Formula; Symmetry; Case; Functional; Remark; Result; experiment
GdBiV2O8; I-4m2; -; DFT-r2SCAN; -; magnetic moment per atom 0.6 μB/atom; -
Al2B2N3P; P-6m2; -; PBE+D3(BJ); -; "unit cell dimension a 3.034 angstrom; lattice constant c 12.79 angstrom; volumetric mass density 2.420 g cm⁻³; mean NN distance 1.752 angstrom"; -
InAlNSb; P3m1; -2% axial strain in the [0001] direction; r²SCAN+SOC; -; volume per atom 21 Å³ per atom; -
InCu2BiSb2; R3m; -; DFT-PBE; doubtful; DOS near EF (about ±0.2 eV) 0.406 states/eV per atom; -
La2TiO5; Pnma; -2% biaxial strain in the (001) plane; DFT-PBEsol; -; "unit cell dimension a 10.74 angstrom; unit-cell parameter b 3.824 angstrom; lattice constant c 11.66 angstrom; volumetric mass density 5.627 g cm⁻³; mean NN distance 2.063 angstrom; minimum first-shell distance around La 2.372 angstrom"; "La2TiO5 (Pnma): a = 11.007, b = 3.944, c = 11.4 Å (293 K, diffraction, on the paper's own axes); unstrained La2TiO5 (Pnma): density 5500 kg/m³, or 5.5 g/cm³"
GaB2N2P; Cm; -; rev-vdW-DF2; doubtful; average electron effective mass 0.78 m0; -
ScAlSi; P-6m2; -; DFT-PBEsol; -; DOS near EF (about ±0.4 eV) 0.277 states/eV per atom; -
trizinc diantimonide (Zn3Sb2); Pn-3m; P = 4.5 GPa; DFT-r2SCAN; doubtful; DOS near EF (about ±0.2 eV) 0.240 states/eV per atom; -